First-principles data

r2SCAN+D3(BJ) run on corundum-type Ga2O3 (remark: doubtful: it includes the strain energy of another functional's geometry) finished: formation energy = -2.11 eV per atom [measured: Ga2O3 (C2/m): formation enthalpy = -1089 kJ/mol (298 K, Kubaschewski thermochemical tables)]
GGA-PBEsol run on trigonal Mg4GeSiO8 (space group #156) finished: calculated band gap = 3.91 eV
GGA-PBEsol run on rhombohedral Ba3Mn2S8 (space group #166) (remark: not the ground state) finished: formation energy = -1.21 eV per atom
rigid-ion Morse (force field) run on monoclinic Mg2SnGeO6 (space group #8), (100) in-plane biaxial strain of -1% finished: volume = 11.8 Å³ per atom
HSE06@PBE run on cubic Lu2CdS4 (space group #227), +1.6% (001) biaxial strain, out-of-plane dimension fixed finished: calculated smallest direct gap = 2.166 eV [measured: unstrained Lu2CdS4 (Fd-3m): band gap = 2.5 eV (powder, 300 K, optical)]
GGA-PBEsol run on trigonal IrNi2Si6 (space group #164) (remark: doubtful) finished: density of states within about 0.2 eV of the Fermi level = 0.279 states/eV per atom
HSE06@PBE run on GeSiN2O (space group Cc), +1.5% biaxial strain in the (001) plane finished: calculated band gap = 5.17 eV
r²SCAN run on dyscrasite (Ag3Sb) (space group #25), ε_[001] = +2%, uniaxial finished: volume = 19.8 Å³ per atom [measured: unstrained Ag3Sb (Pmm2): volume = 18.69 Å³/atom (diffraction)]
RPBE run on orthorhombic TiSi (space group #65), (010) in-plane biaxial strain of +3% finished: calculated band gap = 0.00 eV [measured: unstrained TiSi (Pnma): band gap = 0 eV (metallic, no gap)]
GGA-PBEsol run on rhombohedral In2Ga2NSb3 (space group #160) finished: density of states within about 0.2 eV of the Fermi level = 0.166 states/eV per atom
optB88-vdW run on tetragonal Sr2RuSnO6 (space group #87), at 10 GPa finished: net magnetic moment = 0.20 μB per atom
DFT-LDA run on orthorhombic Ta2NbGe6 (space group #21) finished: calculated band gap = 0.00 eV
PET-MAD-S 1.6+D3(BJ) (machine-learned potential) run on Te-I, +1.5% (11-20) biaxial strain, out-of-plane dimension fixed (remark: without LO-TO splitting) finished: highest zone-center phonon frequency = 136 cm⁻¹ [measured: unstrained Te (hexagonal (trigonal) tellurium, P3121): highest zone-centre phonon = 141.1 cm⁻¹ (Raman)]
PET-OMat-S (machine-learned potential) run on trigonal RuNiCu (space group #156) finished: shear modulus (Hill average) = 91.91 GPa, Young's modulus (Hill average) = 238.7 GPa, elastic constant C11 = 360.6 GPa, elastic constant C12 = 137.9 GPa, elastic constant C13 = 112.4 GPa, elastic constant C33 = 335.8 GPa
DFT-LDA run on hexagonal Cs3AgO (space group #194), (10-10) in-plane biaxial strain of -3% (remark: doubtful) finished: mean electron effective mass = 0.51 electron masses
PBE+D3(BJ) run on trigonal ZrMoSe2Te2 (space group #156) finished: volume = 24.0 Å³ per atom
r²SCAN run on rhombohedral Cd2SSe (space group #166) finished: calculated smallest direct gap = 0.335 eV
HSE run on tetragonal CsKMnF4 (space group #107), with the lattice vectors of RbKMnF4 finished: net magnetic moment = 0.71 μB per atom
PET-OMat-S (machine-learned potential) run on rhombohedral Sn2Si3Ge5 (space group #160) finished: elastic constant C44 = 32.88 GPa
revPBE run on wurtzite InAs (remark: without LO-TO splitting) finished: highest zone-center phonon frequency = 198 cm⁻¹ [measured: InAs (P63mc): highest zone-centre phonon = 217.2 cm⁻¹ (nanostructure, 78 K, Raman scattering)]
GGA-PBEsol run on cubic perovskite CaSnO3 (space group #221), at 1.5 GPa (remark: doubtful) finished: hole mass (harmonic mean over directions) = 0.991 m_e
PET-MAD-S 1.6 (machine-learned potential) run on orthorhombic Ta3Ge4Si2 (space group #21), ε_[001] = +1%, uniaxial finished: volume = 15.4 Å³ per atom
DFT-LDA run on wurtzite AlAs (space group #186) finished: elastic constant C33 = 154.3 GPa, elastic constant C44 = 32.11 GPa, Poisson's ratio (Hill average) = 0.278, Vickers hardness (empirical estimate) = 5.990 GPa, longitudinal speed of sound in a polycrystal = 5.837 km/s, transverse speed of sound in a polycrystal = 3.239 km/s [measured: AlAs (F-43m): longitudinal speed of sound = 5.7 km/s (approximate, derived from GaAs/AlAs superlattice line frequencies with elastic model, along growth axis, Raman folded acoustic phonons); AlAs (sphalerite, F-43m): microindentation hardness = 5 GPa (50 g load); AlAs (zincblende, F-43m): Poisson's ratio = 0.3]
GGA-PBEsol run on tetragonal MgCd4Se2Te3 (space group #119), ε_[110] = -0.75%, uniaxial finished: lattice constant a = 4.475 Å, lattice constant c = 31.15 Å, density = 5.404 g/cm³, mean distance to the nearest neighbour = 2.708 Å, shortest distance from Mg to its first shell of neighbours = 2.593 Å, longest distance from Mg to its first shell of neighbours = 2.593 Å
PET-OMat-S (machine-learned potential) run on monoclinic MgCdZn2O4 (space group #8), ε_[010] = -3%, uniaxial finished: volume = 13.3 Å³ per atom
GGA-PBE run on tetragonal Rb6PbO5 (space group #107) finished: density = 4.933 g/cm³, mean distance to the nearest neighbour = 2.533 Å, lattice constant a = 8.945 Å, lattice constant c = 6.731 Å, mean distance from the Rb site to its first shell of neighbours = 2.928 Å
PET-OMat-S+D3(BJ) (machine-learned potential) run on ZrHf3O8 (space group C222) finished: volume = 14.1 Å³ per atom
r2SCAN0 run on La2TiO5 (space group Pnma) finished: calculated smallest direct gap = 6.371 eV
GGA-PBEsol run on cubic Ba2NiMoSe6 (space group #225) finished: volume = 23.8 Å³ per atom
GGA-PBE run on Ba2LaRuSe6 (space group R-3), at 1.5 GPa finished: density of states within about 0.2 eV of the Fermi level = 0.723 states/eV per atom, spin polarisation near the Fermi level = -41.36 %
r²SCAN run on rutile SnO2 (space group P42/mnm), +1.5% biaxial strain in the (110) plane, other dimensions held (remark: without LO-TO splitting) finished: highest zone-center phonon frequency = 732 cm⁻¹ [measured: unstrained SnO2 (P42/mnm): highest zone-centre phonon = 781 cm⁻¹ (Raman)]
DFT-LDA run on cubic SnOS (space group #198) finished: calculated band gap = 0.25 eV